Computed values

At the r2SCAN level, Ti₃N₄ [C2/m] (remark: doubtful: two programs disagree under PBEsol) shows a formation energy of -1.69 eV per atom.

At the HSE06 level, ZnTe [P6422] (+2.25% uniaxial strain along [0001], other dimensions held) shows a ⟨d_NN⟩ of 2.720 Å, a shortest Zn nearest-neighbour distance of 2.720 Å and a longest Zn–neighbour distance in the first coordination sphere of 2.720 Å.

According to PBEsol, SbNbO₄ [Cmc2₁] has an ω_max(Γ) of the simulation cell of 873.1 cm^-1.

According to r2SCAN, W₂GaC [P6₃/mmc] (at 6 GPa) has a lowest optical-branch frequency at the BZ center (negative for an imaginary mode) of 62.74 cm^-1.

According to LC-ωPBE, palmierite-type Sr₃V₂O₈ (+3% biaxial strain in the (10-10) plane, other dimensions held) has a calculated VBM–CBM gap of 10.74 eV. When unstrained Sr3V2O8 (rhombohedral, R-3m) is measured, the optical gap is 3.85 eV (fundamental absorption boundary, optical absorption).

At the PBEsol level, Mo₂Ti₃Mn [R3̄m] shows a C33 of 267.2 GPa, a C44 of 67.57 GPa, a Voigt-Reuss-Hill Poisson ratio ν_VRH of 0.340, a speed of sound (longitudinal, polycrystalline) of 6.057 km/s, a polycrystalline shear wave velocity of 2.986 km/s and a Debye temperature (elastic) of 406.6 K.

At the r2SCAN level, RhPdZnAl [P4mm] (-1.5% uniaxial strain along [110]) shows a mean transverse normal strain of 0.562 %.

According to PET-OMat-S (machine-learned potential), In₃GaSb₄ [R3̄m] has a C44 of 26.95 GPa, a Voigt-Reuss-Hill Poisson ratio ν_VRH of 0.406, a speed of sound (longitudinal, polycrystalline) of 2.991 km/s, a polycrystalline shear wave velocity of 1.191 km/s and a Debye temperature (elastic) of 132.7 K.

According to GW (G₀W₀@r2SCAN), Mg₄SeTe₃ [R3m] (-2.4% biaxial strain in the (0001) plane) has a calculated VBM–CBM gap of 3.43 eV.

At the r2SCAN level, Ti₃RhMnCo [I4/mmm] shows a total magnetic moment per atom of 0.16 μ_B/atom.

At the SevenNet-0 (machine-learned potential) level, Ba2YO4 [I4/mmm] shows a formation energy of -2.72 eV per atom.

At the HSE06 level, MnNbVO₆ [P1] (on the lattice of CuNbVO6) shows a largest local spin magnetic moment μ_spin of 3.525 Bohr magnetons.

At the PBEsol level, ScHfAl [P4/nmm] shows a formation energy of -0.20 eV per atom.

At the LDA level, In2GaP3 [I-4m2] (at 2 GPa) shows a calculated minimum vertical band gap of 0.919 eV.

According to PBEsol, Fe₂Co₃Pd [P4mm] has a bulk modulus B of 213 GPa.

According to r2SCAN+rVV10, SiP [I4mm] has a volume per atom of 15.9 Å³ per atom. As measured, SiP (Cmc21) has a volume of 20.64 Å³/atom (293 K, diffraction).